Simulation summary

NbRuS4 (space group P21/c, #14), at 5 gigapascals by PBE → electronic density of states near the Fermi level (within about 0.4 eV) 0.550 states/eV per atom
MgCd3Cu2O6 (space group P3m1, #156), +1.6% biaxial strain parallel to (0001) by r2SCAN → unit-cell parameter a 3.620 Å, theoretical density 5.883 g/cc, ⟨d_NN⟩ 2.053 Å, shortest Cu–neighbor distance in the first coordination shell 1.868 Å, maximum first-shell Cu–neighbour separation r_max 2.111 Å, perpendicular strain ε_⊥ along the (0001) normal -1.889 %
Sr2AlNbO6 (space group P4/mmm, #123), -1.6% biaxial strain parallel to (001) by LDA (remark: doubtful) → shortest Nb–neighbor distance in the first coordination shell 1.913 Å, maximum first-shell Nb–neighbour separation r_max 1.954 Å
Al3As2Sb (space group P3m1, #156) by vdW-DF-cx → calculated E_gap 0.73 eV
α-quartz SiO2 (space group P3221), +2.4% biaxial strain in the (0001) plane by PET-OMat-S (machine-learned potential) → volume 13.8 Å³ per atom [measured: unstrained SiO2 (P3221): volume 12.56 Å³/atom (298 K, diffraction)]
MgZn7O8 (space group R3m) by PBE → electron effective mass m* 0.15 m_0
PbTiO3 (space group Pm-3m, #221), in the PbHfO3 lattice by PBE → ⟨d_NN⟩ 2.248 Å, ⟨d⟩ from the Ti site to its 6 NNs 2.076 Å
Ge2Sc2Te5 (space group P-3m1), +1.5% uniaxial strain along [0001], other dimensions held by B3LYP → calculated E_gap 1.56 eV
ScAl (space group Fd-3m, #227) by WC → volume 19.0 Å³ per atom
SnSi4C5 (space group R3m), at 9 GPa by PBE → volume 11.1 Å³ per atom
CdAl2Bi2 (space group Cmmm, #65) by MACE-MPA-0 (machine-learned potential) → lowest zone-center optical phonon frequency (negative if imaginary) -25.87 cm^-1
Tl6Ti2VF18 (space group P-3m1, #164) by PBE+U → unit-cell parameter a 11.15 Å, length of lattice vector c 5.126 Å
Ca2GeO4 (space group P21/c, #14) by PBE (remark: doubtful: it includes the strain energy of another functional's geometry) → ΔE_f -2.53 eV per atom
LaYCr2O6 (space group R3, #146) by PBEsol → calculated E_g^dir 1.380 eV
Hf5O4N (space group R-3m) by r2SCAN → ΔE_f -2.23 eV per atom
CaSO4 (space group F-43m), -0.5% uniaxial strain along [001] by PBE → volume 26.4 Å³ per atom [measured: unstrained CaSO4 (Cmcm): volume 12.76 Å³/atom (diffraction)]